Computed values

Measurements on O2Si (amorphous) find an electron mass of 0.5 m_e (film, tunnelling effective mass, thermally grown thin oxide, Fowler-Nordheim tunnelling). DFT-LDA predicts that β-quartz O₂Si ((0001)-plane biaxial strain: +1.2%) has a conduction-band effective mass of 0.71 m0.
PET-OMAD-S (machine-learned potential) predicts that AgCuIn (R3m) has a bulk modulus of 90 GPa.
As measured, NZr (Fm-3m) has a volume of 11.99 Å³/atom (diffraction). optB88-vdW gives rock-salt NZr (Fm3̄m) a cell volume per atom of 12.3 Å3/atom.
When unstrained TiO2 (anatase, I41/amd) is measured, the electron mass is 1 m_e (smallest effective mass, slightly oxygen-deficient). PBE+U predicts that TiO2 (Fd-3m) (+2.4% biaxial strain in the (001) plane, other dimensions held) has a conduction-band effective mass of 1.18 m0.
rev-vdW-DF2 gives AlBN₂ (Pmmn) a unit-cell parameter a of 2.768 Å, a b-axis lattice constant of 5.425 Å, a c-axis length of 5.052 Å, a mass density of 2.880 g/cc and a mean NN distance of 1.556 Å.
DFT (PBE) gives CuCrS2 (R-3m) (remark: doubtful: it includes the strain energy of another functional's geometry) a formation enthalpy of -0.51 eV per atom.
DFT (PBE) predicts that O₅SbTa (P1) (P1 ordering, 33% unlike pairs) (remark: doubtful: it includes the strain energy of another functional's geometry) has a relative energy E_rel (reference: Pm ordering) of -15.69 meV atom⁻¹.
Measurements on unstrained Se (gray, helical chains, P3121) find a band gap of 1.84 eV. DFT-LDA gives Se (P3₁21) (+0.5% [0001] uniaxial strain) (remark: doubtful: the gap is so narrow that the bands may be crossed or inverted) a calculated bandgap of 0.10 eV.